GGA-PBE run on L10 iron palladium (space group P4/mmm, No. 123), at 5 GPa finished: average volume per atom = 13.5 Å³ per atom
PBE+D3(BJ) run on NaCl-type lithium bromide finished: Voigt-Reuss-Hill Poisson ratio ν_VRH = 0.227, longitudinal sound speed in the polycrystalline material = 4.030 km s⁻¹, polycrystalline shear wave velocity = 2.395 km s⁻¹, θD from elastic constants = 293.2 K [lab value: Poisson's ratio 0.256 (298 K, isotropic value quoted from compiled elastic data), longitudinal speed of sound 3.622 km/s (NaCl structure, polycrystal, derived from elastic constants and density, VRH average), transverse speed of sound 2.072 km/s (isotropic speed), Debye temperature 267 K (NaCl type, diffraction, from X-ray Debye-Waller factors)]
PET-OMAD-S (machine-learned potential) run on MgZn4O5 (space group C2/m, No. 12), +1.5% uniaxial strain along [001] finished: average volume per atom = 9.7 Å³ per atom
r2SCAN meta-GGA run on MgZnSiO4 (space group C2/m, No. 12), -2% uniaxial strain along [010] finished: strain energy Es = 1.531 meV atom⁻¹, uniaxial stress (tension positive) = -2.387 GPa
GGA-PBE run on MoCr3O8 (space group Cmmm, No. 65), at 3 GPa finished: average volume per atom = 10.1 Å³ per atom
GGA-PBE run on Zr2Ge2TeO (space group P4mm, No. 99) finished: density = 6.892 g/cm3, avg. NN distance rNN = 2.636 Å, a-axis lattice constant = 3.537 Å, unit-cell edge length c = 9.077 Å, Te-site bond length averaged over the 5 nearest neighbours = 2.951 Å
r2SCAN meta-GGA run on Ba2YCu3O8 (space group P4/mmm), -2% biaxial strain in the (001) plane finished: density of states within about 0.4 eV of the Fermi energy = 0.398 states/eV per atom, mean in-plane stress (negative in compression) = -7.516 GPa
PET-MAD-S 1.6 (machine-learned potential) run on CaSbI (space group Fmmm, No. 69) finished: average volume per atom = 33.0 Å³ per atom
PBE+D3(BJ) run on SnMoTe4 (space group P2_1/m, No. 11), at 1 GPa finished: average volume per atom = 26.3 Å³ per atom
GGA-PBE run on Re2AgIn (space group P4/mmm), on the lattice of Re2AgAl finished: theoretical electronic band gap = 0.00 eV
GGA-PBE run on antiperovskite Na3OCl finished: density = 2.141 g/cm3, avg. NN distance rNN = 2.456 Å, a-axis lattice constant = 4.537 Å, Cl-site bond length averaged over the 12 nearest neighbours = 3.208 Å [lab value: a = 4.492 Å (295 K, powder X-ray diffraction)]
HSE06 hybrid DFT run on HfWO5 (space group Pmc2_1, No. 26) finished: theoretical lowest direct band-gap energy E_dir = 3.829 eV
MACE-MPA-0 (machine-learned potential) run on Sc3GaO6 (space group R-3) finished: E_f = -3.23 eV/atom
PBE+U run on PdNi3F8 (space group R-3, No. 148) finished: a-axis lattice constant = 7.282 Å, unit-cell edge length c = 8.728 Å
vdW-DF2 run on In4GaP3Sb2 (space group R3m, No. 160) finished: average volume per atom = 32.4 Å³ per atom
GGA-PBEsol run on tungsten disulphide (space group P2_1/c, No. 14) finished: density = 8.204 g/cm3, avg. NN distance rNN = 2.351 Å, a-axis lattice constant = 6.088 Å, b-axis lattice constant = 5.965 Å, unit-cell edge length c = 6.173 Å, β (conventional cell) = 116.4 degrees [lab value: WS2 (P63/mmc): density 7.51 g/cm³]